First-principles data

ordered Sn0.5Si2Ge0.5N4 in Pm / PET-OMat-S+D3(BJ) (machine-learned potential) / volume per atom 12 Å^3/atom
In2AlBSb4 in Pmm2 / SCAN / volume per atom 29 Å^3/atom
ordered Sn0.375Si0.625 in Pm / DFT-r2SCAN / volume per atom 25 Å^3/atom
rock-salt SrSe in Fm-3m / DFT-PBE / volume per atom 31 Å^3/atom; vs experiment: volume 30.23 Å³/atom (diffraction)